Calculated properties

A (10-10)-oriented surface of SnHgCa in P6<sub>3</sub>mc, hexagonal (4.2 Å film) was studied in r2SCAN, where its ⟨d<sub>NN</sub>⟩ equals 2.897 Å, its film thickness measured between the outermost atomic centers equals 2.702 Å and its minimum nearest-neighbour distance equals 2.727 Å.

Within r2SCAN+SOC, Te at the Cl position in Ag<sub>2</sub>ClF<sub>2</sub> in Fddd, orthorhombic (1 in 6) (remark: doubtful: it includes the strain energy of another functional's geometry) is found to have a substitution energy E<sub>sub</sub> of 1.00 eV.

Cr at the Hg position in cinnabar (mercury sulfide) in P3<sub>2</sub>21, trigonal (1 in 12) was studied in PET-OMat-S (machine-learned potential) (remark: doubtful: it includes the strain energy of another functional's geometry), where its substitution energy E<sub>sub</sub> equals 0.08 eV.

Within r2SCAN, a neutral Ta-on-Fe antisite in Ta2Fe3Co in R-3m (24-atom cell, from the pure elements) is found to have a formation energy E<sub>f</sub> of 0.44 eV.

Ru<sub>5</sub>Zr<sub>4</sub>Sc in P4/mmm, tetragonal was studied in PBEsol (remark: without LO-TO splitting), where its ω<sub>max</sub>(Γ) equals 309 cm^-1.

NbScN<sub>2</sub> in P6<sub>3</sub>/mmc, hexagonal was studied in HISS, where its theoretical band gap equals 0.67 eV.

A (11-20)-oriented surface of NiPdCo<sub>3</sub> in R3m, rhombohedral (6.4 Å film) was studied in r2SCAN, where its theoretical band gap equals 0.00 eV.

Within LDA, TiWNiCu in P4mm (remark: doubtful: it includes the strain energy of another functional's geometry) is found to have a heat of formation of -0.02 eV/atom.

Within r2SCAN, the (100) surface of MnPdNiGa in I-4m2 (7.6 Å film) is found to have a net spin moment of 1.20 μB/atom.

Within PET-OMat-S (machine-learned potential), rutile vanadium dioxide is found to have a volume per atom of 10.3 Å³/atom. In experiments on VO2 (P42/mnm), the volume is 9.77 Å³/atom (diffraction).

Within HSE06, Sn at the Ta position (site 1 of 2) in TaTiC in R3m, rhombohedral (1 in 8) is found to have a substitution energy E<sub>sub</sub> of 2.95 eV.

Within LDA, Ag at the Cu position in CuAu in P-3m1, trigonal (1 in 18) is found to have a density of electronic states g(E) within roughly 0.4 eV on either side of the Fermi level of 0.304 states/eV per atom.

Se substituting for P (site 2 of 6) in Ga2B2P3Sb in P1 (1 in 12) was studied in PBEsol, where its theoretical largest spacing between adjacent energy levels near the Fermi level equals 0.382 eV and its theoretical highest occupied to lowest unoccupied eigenvalue gap equals 0.000 eV.

Lu substituting for Sr (site 2 of 2) in α-SrSiO3 in C2/c (1 in 6) was studied in GAM (remark: doubtful: it includes the strain energy of another functional's geometry), where its substitution energy E<sub>sub</sub> equals 2.53 eV.

Y2Co2Ga in Cmmm was studied in r2SCAN, where its net spin moment equals 0.38 μB/atom.

Within HSE06, ordered Cd<sub>0.8</sub>Zn<sub>0.2</sub>S<sub>0.2</sub>Te<sub>0.8</sub> in Imm2, orthorhombic is found to have a theoretical E<sub>g</sub>^dir of 1.552 eV and a harmonic average of the effective mass of holes over crystal directions of 0.256 m_e.

Within PBEsol, a (10-10)-oriented surface of Al<sub>3</sub>Ni<sub>2</sub>CoZr<sub>3</sub> in P-62m, hexagonal (17.6 Å film) is found to have an electron work function of 3.79 eV.

Within r2SCAN, a (0001)-oriented surface of Mo<sub>3</sub>CsS<sub>3</sub> in P6<sub>3</sub>/m, hexagonal (11.0 Å film) is found to have a surface energy of 0.90 J/m².

A (100)-oriented surface of Ti<sub>4</sub>NO in I4<sub>1</sub>md, tetragonal (10.4 Å film) was studied in r2SCAN, where its density of electronic states g(E) within roughly 0.2 eV on either side of the Fermi level equals 0.729 states/eV per atom.

Ge at the In position (next to 2 As, 1 P and 1 Sb) in ordered InP<sub>0.125</sub>As<sub>0.75</sub>Sb<sub>0.125</sub> in Fmm2, orthorhombic (1 in 16) was studied in TM, where its theoretical highest occupied to lowest unoccupied eigenvalue gap equals 0.000 eV.

Within MACE-MPA-0+D3(BJ) (machine-learned potential), ordered Ba<sub>1.5</sub>Sr<sub>0.5</sub>Cu<sub>2</sub>O<sub>3</sub> in P1, triclinic is found to have an isotropic shear modulus μ (Hill approximation) of 15.97 GPa, a Young's modulus E in the Hill approximation of 43.10 GPa, a highest zone-center phonon frequency of the computed cell of 749.6 cm^-1, a mixing enthalpy with respect to C2/m Ba<sub>2</sub>Cu<sub>2</sub>O<sub>3</sub> and C2/m Sr<sub>2</sub>Cu<sub>2</sub>O<sub>3</sub> of 3.341 meV per atom, a Poisson's ratio from the Hill-averaged bulk and shear moduli of 0.349 and an aggregate compressional wave velocity V<sub>P</sub> of 3.734 km s⁻¹.

Within LDA, Bi<sub>2</sub>Ca<sub>3</sub>Sr<sub>2</sub>O<sub>2</sub> in P-4m2, tetragonal is found to have an incompressibility of 59 GPa.

A neutral Rh-site vacancy (site 1 of 2) in BiRh<sub>2</sub>MgO<sub>6</sub> in R3, rhombohedral (40-atom cell) was studied in LDA (remark: doubtful: the average over energy may be far from the value at the Fermi level itself, and can even change the other way), where its density of electronic states g(E) within roughly 0.4 eV on either side of the Fermi level equals 0.338 states/eV per atom.

Cr<sub>2</sub>NbSe<sub>6</sub> in C2/m, monoclinic was studied in rVV10, where its density of electronic states g(E) within roughly 0.4 eV on either side of the Fermi level equals 0.478 states/eV per atom, its spin polarization near the Fermi level equals 39.88 % and its largest local magnetic moment (spin contribution) equals 2.593 Bohr magnetons.

Within LDA, a neutral Te-site vacancy (site 4 of 4) in In<sub>5</sub>ZnTe<sub>8</sub> in C2, monoclinic (28-atom cell) is found to have a density of electronic states g(E) within roughly 0.4 eV on either side of the Fermi level of 0.108 states/eV per atom.

Within r2SCAN+D3(BJ), a sheet of Hf2Zr2TiSe10 in Cm (1 layer) is found to have a cleavage energy E<sub>cl</sub> of 0.36 J/m².

The (100) surface of Tl2ZnF4 in I4/mmm (4.1 Å film) was studied in LDA, where its conduction band minimum below the vacuum level equals 2.75 eV.

Within rev-vdW-DF2, B at the C position in alpha-diniobium carbide in Pnma, orthorhombic (1 in 8) (remark: doubtful: it includes the strain energy of another functional's geometry) is found to have a substitution energy E<sub>sub</sub> of 0.86 eV.

A neutral Te-site vacancy (site 2 of 2) in PtLa<sub>8</sub>As<sub>3</sub>Te<sub>4</sub> in R-3m, rhombohedral (32-atom cell, from the pure elements) was studied in PET-OMat-S (machine-learned potential), where its formation energy E<sub>f</sub> equals 3.94 eV.

La2RhPdGe4 in Amm2 was studied in optB88-vdW, where its density of electronic states g(E) within roughly 0.2 eV on either side of the Fermi level equals 0.486 states/eV per atom.

Within r2SCAN, WTa<sub>6</sub>Ti in Pm-3, cubic is found to have a density of electronic states g(E) within roughly 0.4 eV on either side of the Fermi level of 0.911 states/eV per atom.

Within HSE06, Bi at the Ti position (site 3 of 4) in Nb<sub>3</sub>Ti<sub>5</sub>CN<sub>7</sub> in Cm, monoclinic (1 in 10) (remark: doubtful: it includes the strain energy of another functional's geometry) is found to have a substitution energy E<sub>sub</sub> of 8.71 eV.